AgAu7Ga2Sn2 (I4/mmm, no. 139) was studied in r2SCAN, where its average Bader volume per Ag atom equals 15.4 Å3, its average Bader volume per Au atom equals 22.4 Å3, its average Bader volume per Ga atom equals 18.2 Å3 and its average Bader volume per Sn atom equals 23.1 Å3.

Mg5PaN5 (C2/m) was studied in r2SCAN, where its electron effective mass along the b axis equals 0.22 m_e, its electron effective mass at 7° from the normal to the bc plane equals 0.27 m_e and its electron effective mass m_e* at 7° from c equals 0.31 m_e.

Within r2SCAN+rVV10, La8P4S3 (C2/m, no. 12) is found to have a G of 41.5 GPa, a Young's modulus E of 105 GPa, a ν of 0.26, a density of 5.25 g cm⁻³, a bulk modulus under hydrostatic loading of 72.7 GPa and an elastic anisotropy (universal index) of 0.94.

Within r2SCAN, BaIr4B4 (P42/n) is found to have an absorption cross section per particle volume (C_abs/V) for a small sphere immersed in water, 400 to 700 nm of 12 μm²/μm³ and an absorption cross section per particle volume (C_abs/V) for a small sphere immersed in water, 700 to 1350 nm of 4.9 μm²/μm³.

HfSe4Br2Cl4 (P-1, no. 2) was studied in r2SCAN+rVV10 shifted to the HSE06 gap, where its refractive index n at 41° from [100] (λ = 589 nm) equals 2.34, its refractive index n at 49° from [100] (λ = 589 nm) equals 3.87 and its refractive index n at 36° from [010] (λ = 589 nm) equals 5.72.

K4IBr3 (Pm-3m, no. 221) was studied in r2SCAN+rVV10, where its shortest K–Br distance equals 3.34 Å and its shortest K–I distance equals 3.34 Å.

Within r2SCAN+U, CrV2O6 (Pc) is found to have an average Bader volume per Cr atom of 7.4 Å3, an average Bader volume per V atom of 6.7 Å3 and an average Bader volume per O atom of 11.4 Å3.

Sr5OS4 (I4, no. 79) was studied in r2SCAN+rVV10, where its hole effective mass m_h* in the (001) plane equals 0.79 m_e and its c-axis hole mass m_h,c equals 2.6 m_e.

Fe4Pt5Au (P4/mmm, no. 123) was studied in r2SCAN, where its colour parameter L* equals 82, its CIELAB red-green coordinate a* equals -1, its color parameter b* equals 1 and its C* (CIELAB color) equals 2.

Within HSE06, Hg3ZnCl8 (R-3m) is found to have a calculated minimum vertical gap between the valence and conduction bands of 3.40 eV, a calculated band gap with SOC of 3.37 eV and a calculated min. direct gap (incl. SOC) of 3.37 eV.

In experiments on YNi3Al9 (R32), the Debye temperature is 566 K (ordered ErNi3Al9 type, rhombohedral, calorimetric, relaxation calorimetry). Within r2SCAN, YNi3Al9 (R32, no. 155) (remark: metallic, and in good metals electrons carry most of the heat) is found to have a carrier thermal conductivity at 300 K according to the Wiedemann–Franz law of 59 W/mK, a Pugh's ratio B/G of 1.32, a longitudinal elastic wave velocity (v_l) of 7.48 km s⁻¹, a v_t of 4.59 km s⁻¹, an average speed of sound of 5.06 km s⁻¹, a Debye temperature θ_D of 599 K and an amorphous limit of the lattice thermal conductivity of 1.5 W/mK.

Within r2SCAN, YAu2Ga2 (P4/nmm, no. 129) is found to have a ΔE_f of -0.67 eV/atom.

Within r2SCAN+U+rVV10, KAgCrBr6 (P312, no. 149) is found to have a mean net atomic charge of K from Bader analysis of 0.85 e, a mean net atomic charge of Ag from Bader analysis of 0.67 e, a mean net atomic charge of Cr from Bader analysis of 1.51 e and a mean net atomic charge of Br from Bader analysis of -0.51 e.

Within r2SCAN+rVV10, Pb2MgCl6 (P42/mnm, no. 136) is found to have an atomic volume of 28.8 Å3/atom.

Within HSE06, Zn3AsI2Cl (Pm, no. 6) is found to have a calculated minimum vertical gap between the valence and conduction bands of 2.10 eV, a calculated band gap with SOC of 2.06 eV and a calculated min. direct gap (incl. SOC) of 2.06 eV.

PrCrB4 (Pbam, no. 55) was studied in r2SCAN (remark: 4f moments left out), where its d(log moment)/d(log volume) equals 1.74 and its bulk modulus under hydrostatic loading equals 186 GPa.

Within r2SCAN, Sr2Mg3Pd2 (C2/m, no. 12) is found to have a Pd quadrupolar coupling constant C_Q (absolute value) of 91.5 MHz and a maximum palladium nuclear quadrupole resonance (NQR) frequency of 24.6 MHz.

Within r2SCAN, the 119Sn Mössbauer spectrum of CoSnS (P21/c) is found to have an isomeric shift of Sn referred to CaSnO3 or SnO2 of 2.23 mm/s, a quadrupolar splitting for Sn of -1.72 mm/s, a V_zz at the Sn nucleus of 19.5 ×10²¹ V/m² and a tin electric field gradient (EFG) asymmetry parameter of 0.64.

Within HSE06, CsCaAsO4 (P21/m, no. 11) is found to have a calculated minimum vertical gap between the valence and conduction bands of 5.77 eV and a calculated band gap with SOC of 5.77 eV.

Within r2SCAN, ZnAuO2 (P-1, no. 2) is found to have an energy separation between the two highest valence bands of 0.67 eV.

Within r2SCAN+rVV10, TiBi4 (P4/mcc, no. 124) is found to have a Re(ε) at 633 nm of -0.48 and an imaginary part of the dielectric constant at a wavelength of 633 nm of 30.

Within r2SCAN, Ca8GaAl2 (C2/m, no. 12) (remark: metallic, and in good metals electrons carry most of the heat) is found to have a Pugh's ratio B/G of 1.42, a longitudinal elastic wave velocity (v_l) of 5.05 km s⁻¹, a v_t of 3.05 km s⁻¹, an average speed of sound of 3.37 km s⁻¹, a Debye temperature θ_D of 316 K and an amorphous limit of the lattice thermal conductivity of 0.62 W/mK.

Within r2SCAN, La2CuAg3 (Fmmm, no. 69) is found to have a shortest Cu–Ag distance of 2.62 Å and a shortest La–Ag distance of 3.26 Å.

Sn3SbAs2 (Fmm2, no. 42) was studied in r2SCAN+rVV10, where its average Bader volume per Sn atom equals 24.1 Å3, its average Bader volume per Sb atom equals 30.5 Å3 and its average Bader volume per As atom equals 27.4 Å3.

Within r2SCAN+rVV10, Cs2AgCaCl6 (P4/mmm, no. 123) is found to have a magnetic moment per atom of 0.00 μ_B/atom.

Sm3BiO7 (Cmcm, no. 63) was studied in HSE06 (remark: 4f levels left out), where its calculated minimum vertical gap between the valence and conduction bands equals 2.95 eV, its calculated band gap with SOC equals 2.70 eV and its calculated min. direct gap (incl. SOC) equals 2.96 eV.

Within r2SCAN, La3Zn3Ga2 (Cmcm) (remark: metallic, and in good metals electrons carry most of the heat) is found to have a Pugh's ratio B/G of 1.73, a longitudinal elastic wave velocity (v_l) of 3.81 km s⁻¹, a v_t of 2.18 km s⁻¹, an average speed of sound of 2.42 km s⁻¹, a Debye temperature θ_D of 251 K and an amorphous limit of the lattice thermal conductivity of 0.55 W/mK.

Within r2SCAN, Ce2Te7O17Br2 (P2/c) is found to have a b-axis hole effective mass of 0.75 m_e and an a-axis hole mass m_h,a of 2.7 m_e.

In experiments on RuS2 (laurite, Pa-3), the density is 6.43 g/cm³. Within r2SCAN, RuS2 (Pnnm, no. 58) is found to have a G of 117 GPa, a Young's modulus E of 286 GPa, a ν of 0.22, a density of 5.95 g cm⁻³, a bulk modulus under hydrostatic loading of 172 GPa and an elastic anisotropy (universal index) of 0.50.

VSb2 (Fddd) was studied in r2SCAN, where its mean net atomic charge of V from Bader analysis equals 0.82 e and its mean net atomic charge of Sb from Bader analysis equals -0.41 e.

Within r2SCAN+U, MgMn4Si8O22 (P1, no. 1) is found to have an elastic constant C45 of 5.2 GPa, an elastic constant C46 of 0.1 GPa and an elastic constant C56 of -10.7 GPa.

Cs2PuO2F4 (C2/m, no. 12) was studied in r2SCAN+U, where its hull distance equals 0.0 meV/atom and its density equals 5.63 g cm⁻³.